formula  space group  functional  computed bandgap [eV]  measured
K₂MgS₄Si  I4̄2m, no. 121  HSE06 hybrid DFT  4.9  -
Li5BO4  Pmmn  HSE06 hybrid DFT  7.4  -
AuCsO₂  I4₁/amd, no. 141  DD-r²SCANH with spin-orbit coupling  5.1  -
NaI7O18  P3  HSE06 hybrid DFT  4.0  -
ITl  I4₁/a, no. 88  HSE06 hybrid DFT  2.9  ITl (Cmcm): band gap 2.79 eV
AlSbTe  Pmc2₁, no. 26  r²SCANh  2.1  -
Ca₂O₆WZn  P2₁/c, no. 14  HSE06 hybrid DFT  4.7  -
KMnSb  P4/nmm, no. 129  r²SCAN+rVV10  1.2  -
B₂EuGa₂O₇  C2, no. 5  r2SCAN meta-GGA  0.0  -
AlInSe₂  P6̄m2, no. 187  HSE06 hybrid DFT  2.0  -
orthorhombic PdS2  Pbca  HSE06 hybrid DFT  0.9  band gap 0.7 eV
CuCd2InSe4  Cm  r²SCAN+rVV10  0.0  CuCd2InSe4 (alloy, F-43m): band gap 1.05 eV